chalcopyrite CuInTe2: calculated and measured properties

Electron mass
- lab: 0.16 m_e (density-of-states, from fit to transport data, fit to electrical data)
- calculated, DFT (r2SCAN): 0.06 m_e
- calculated, r²SCAN+rVV10: 0.065 m_e

Debye temperature
- lab: 195 K (chalcopyrite)
- lab: 195.1 K (T to 0 K limit)
- lab: 191 K (chalcopyrite, calorimetric, 0 K value, low-temperature specific heat)
- lab: 197.5 K (polycrystal, from elastic constants, pulse-echo overlap sound velocities)
- calculated, optB86b-vdW: 188 K
- calculated, RPBE: 188 K
- calculated, DFT (r2SCAN): 204 K
- calculated, BEEF-vdW: 184 K
- calculated, DFT (LDA): 204 K
- calculated, LAK: 201 K
- calculated, DFT (PBEsol): 199 K
- calculated, hybrid DFT (HSE06): 203 K
- calculated, r²SCAN+rVV10, from the elastic constants: 201 K
- calculated, r²SCAN+D4: 203 K
- calculated, PET-MAD-S 1.6 (machine-learned potential): 189.9 K
- calculated, PBE0: 205 K
- calculated, BLYP: 187 K
- calculated, DFT (PBE): 192 K

Lattice constant a
- lab: 6.167 Å (chalcopyrite)
- lab: 6.179 Å
- calculated, PBE0: 6.242 Å
- calculated, HSEsol: 6.17 Å
- calculated, DFT (PBEsol): 6.182 Å
- calculated, SCAN: 6.209 Å
- calculated, hybrid DFT (HSE06): 6.248 Å
- calculated, r²SCAN+rVV10: 6.199 Å
- calculated, DFT (LDA): 6.099 Å
- calculated, BLYP: 6.444 Å
- calculated, DFT (PBE): 6.294 Å
- calculated, revTPSS: 6.219 Å
- calculated, DFT (r2SCAN): 6.233 Å
- calculated, AM05: 6.199 Å
- calculated, revPBE+D3: 6.173 Å
- calculated, revPBE: 6.354 Å

Cohesive energy
- lab: 2.78 eV per atom (heat of atomization)
- calculated, DFT (PBE): 2.94 eV/atom
- calculated, DFT (r2SCAN): 3.07 eV/atom
- calculated, r²SCAN+rVV10: 3.28 eV/atom

Lattice thermal conductivity at 300 K
- lab: 5.9 W/(m K) (thermal conductivity, 300 K, less the electrons' part, lattice part)
- lab: 4.9 W/(m K) (thermal conductivity, chalcopyrite, 300 K)
- lab: 4.4 W/(m K) (thermal conductivity, polycrystal, 98% dense, 300 K, absolute steady-state method)
- calculated, PET-OMat-S (machine-learned potential): 6.036 W/(m K)
- calculated, Boltzmann equation in the hybrid HSE06, by the Boltzmann equation in HSE06: 6.85 W/(m K)
- calculated, PET-OMAD-S (machine-learned potential): 6.628 W/(m K)
- calculated, Boltzmann equation in PET-MAD, on a structure that the potential relaxed and DFT didn't, by the Boltzmann equation in a learned potential: 8.6 W/(m K)
- calculated, Slack's formula on r²SCAN+rVV10's elastic constants: 2 W/(m K)
- calculated, Boltzmann equation in r²SCAN+rVV10: 8.13 W/(m K)
- calculated, PET-MAD-S 1.6 (machine-learned potential): 8.653 W/(m K)
- calculated, DFT (r2SCAN): 7.796 W/(m K)
- calculated, r²SCAN+rVV10: 7.9 W/(m K)
- calculated, DFT (PBEsol): 8.384 W/(m K)
- calculated, Boltzmann equation in the hybrid HSE06: 6.9 W/(m K)

Electronic dielectric constant
- lab: 9.2 (chalcopyrite)
- lab: 9.3
- calculated, r²SCAN+rVV10 shifted to the HSE06 gap: 10.3
- calculated, DFT (r2SCAN): 11.76
- calculated, r²SCAN+rVV10 with independent particles and r²SCAN+rVV10's gap, on the r²SCAN+rVV10 structure: 12.2
- calculated, r²SCAN+rVV10 with independent particles and HSE06's gap, on the r²SCAN+rVV10 structure: 10.3